DFT results

At the HSE06 level, a (100) film of CaMgPt2Al (about 10 Å thick, with In for the outermost Al) shows a calculated band gap of 0.00 eV.
At the HSEsol level, the (001) surface plane of Ga1 Ni1 Yb1 (Pnma) (3.7 Å film) shows a calculated band gap of 0.00 eV.
At the PBEsol level, Vac_Si^0 in Ru1 Si1 Ta1 (Pnma) (24-atom cell) shows a density of states within about 0.4 eV of the Fermi level of 0.660 states/eV per atom.
According to r2SCAN+D3(BJ), H_i^0 in 2H-vanadium diselenide (P63/mmc) (24-atom cell, V-rich) has a formation energy of 0.06 eV.
At the PET-OMat-S (machine-learned potential) level, the (100) surface plane of Au1 Li1 S2 (C2/m) (6.7 Å film) shows a surface energy of 0.13 J/m2.
At the LDA level, Cs_Ba (site 1 of 2) in Ba2 O3 Zn1 (C2/c) (1 in 8) (remark: doubtful: it includes the strain energy of another functional's geometry) shows a substitution energy of 4.05 eV.
Experimentally, Sc2MnRh5B2 (P4/mbm) has a = 9.371, c = 3.059 Å (diffraction). At the r2SCAN level, Sc2MnRh5B2 (P4/mbm) (remark: not the ground state) shows a lattice constant a of 9.321 Å and a lattice constant c of 3.052 Å.
At the PBEsol level, a neutral Zr vacancy (site 1 of 2) in Zr2TiMnS6 (R3) (30-atom cell) shows a density of states within about 0.4 eV of the Fermi level of 0.438 states/eV per atom, a spin polarisation near the Fermi level of -7.02 %, a net spin moment of the cell of 12.49 μB and a largest spin moment on one atom of 3.740 μB.
According to r2SCAN, the (100) surface of KNOF2 (Pnma) (10.3 Å film) has a calculated band gap of 3.59 eV.
At the r2SCAN level, Vac_In^0 (10-fold site) in Ca1 In7 Pd2 (I4/mmm) (30-atom cell) shows a density of states within about 0.4 eV of the Fermi level of 0.405 states/eV per atom.
In the lab, HgS (phase not stated) shows an ionisation energy of 5.9 eV (photoelectric threshold). According to r2SCAN, the (100) surface of HgS (Pmmn) (8.4 Å film) has an ionization potential of 6.00 eV.
According to r2SCAN, the (0001) surface plane of Co3 Pd1 (P63/mmc) (8.2 Å film) has a work function of 4.83 eV.
At the PBEsol level, Lu_Ti (11-fold site) in Sn1 Ti2 (P63/mmc) (1 in 24) shows a substitution energy of 0.53 eV.
At the PBEsol level, He_i^0 in Al5 Rh1 Y1 (P4/mmm) (56-atom cell) (remark: doubtful) shows a density of states within about 0.4 eV of the Fermi level of 0.248 states/eV per atom.
At the r2SCAN level, O3 Ti1 V1 (P21/m) shows a volume of 10.2 Å³/atom.
At the PBEsol level, the (101) surface plane of Fe8 Sn1 (I4/mmm) (12.9 Å film) shows a mean distance to the nearest neighbour of 2.383 Å, a distance between the film's outermost nuclei of 12.67 Å and a shortest distance between two atoms of 2.291 Å.
According to LDA, the (101) surface plane of Rh5 Sc1 Ti4 (P4/mmm) (11.7 Å film) has a work function of 3.52 eV.
At the PBEsol level, a sheet of Bi4Sb2SeTe8 shows an ionization potential of 5.15 eV.
At the LDA level, L12 PdCu3 (Pm-3m) shows a density of states within about 0.4 eV of the Fermi level of 0.390 states/eV per atom.
According to TASK, Mn2 Ni1 O16 Pt1 S4 (C2/m) has a magnetic moment of 0.42 μB/atom.
According to r2SCAN, a neutral H interstitial in PtAuGa2 (P-3m1) (36-atom cell) has a density of states within about 0.4 eV of the Fermi level of 0.330 states/eV per atom.
According to HSE06, a neutral Sc-on-Al antisite (site 1 of 2) in Sc2InAl2N5 (Imm2) (50-atom cell) has a calculated widest gap near the Fermi level of 2.473 eV and a calculated gap between filled and empty levels of 2.473 eV.
At the PBEsol level, Ag_Cu^0 in Ag2 Al2 Cu1 (R3m) (35-atom cell, from the pure elements) shows a formation energy of -0.01 eV.
According to r2SCAN, ordered AlP0.6As0.4 (C2) has a volume of 21.4 Å³/atom.
At the rVV10 level, ordered PtSe1.5Te0.5 (P2/m) shows a density of states within about 0.4 eV of the Fermi level of 0.330 states/eV per atom.
According to PBEsol, ordered Sn0.3125Ge0.25Si0.4375 (Pm) has a formation energy of 0.14 eV/atom.
According to rev-vdW-DF2, a 2D sheet of Br2 Pb2 S1 (Cmcm) (1 layer) has an electron affinity of 3.64 eV.
At the r2SCAN level, GdInO3 (gadolinium indate) (Pnma) shows a largest spin moment on one atom of 6.918 μB.
According to HSE06, the (110) surface plane of Fe5 Ni2 Pd1 Pt2 (Pmmm) (6.4 Å film) has a calculated band gap of 0.00 eV.
According to r2SCAN, Al1 Si2 Sr1 (P-3m1) has a lattice constant a of 4.117 Å and a lattice constant c of 12.48 Å.
At the SOGGA level, Vac_Zn^0 in Ca6 Ga1 Zn1 (I4/mmm) (32-atom cell) shows a density of states within about 0.4 eV of the Fermi level of 0.905 states/eV per atom.
According to r2SCAN, the (001) surface plane of Ga2 Mg3 Pd3 (Cmcm) (13.1 Å film) has a density of states within about 0.2 eV of the Fermi level of 0.334 states/eV per atom.